Simulation summary

P<sub>2</sub>SeS<sub>2</sub> [Cm] was studied in r²SCAN+rVV10, where its volume per atom equals 26.0 Å3/atom. Within r²SCAN+U, La<sub>2</sub>NiGaO<sub>6</sub> [C2/m] is found to have a volume per atom of 11.7 Å3/atom. Rh<sub>3</sub>Be<sub>4</sub> [C2/m] was studied in DFT-r2SCAN, where its volume per atom equals 10.3 Å3/atom. SrCu<sub>4</sub>As<sub>2</sub> [R-3m] was studied in DFT (LDA), where its volume per atom equals 15.8 Å3/atom. When it is measured, the volume is 17.08 Å³/atom (diffraction). Within r²SCAN+rVV10, Sr3Ni4Pt2Zn6 [I4/mmm] is found to have a volume per atom of 17.9 Å3/atom. Within r²SCAN+U, spinel Co<sub>2</sub>TiO<sub>4</sub> [Fd-3m] is found to have a volume per atom of 10.8 Å3/atom. Mn(AsF<sub>6</sub>)F<sub>2</sub> [C2] was studied in r²SCAN+U, where its volume per atom equals 12.4 Å3/atom. Cu<sub>2</sub>CdO<sub>2</sub> [I-42d] was studied in DFT-r2SCAN, where its volume per atom equals 14.5 Å3/atom.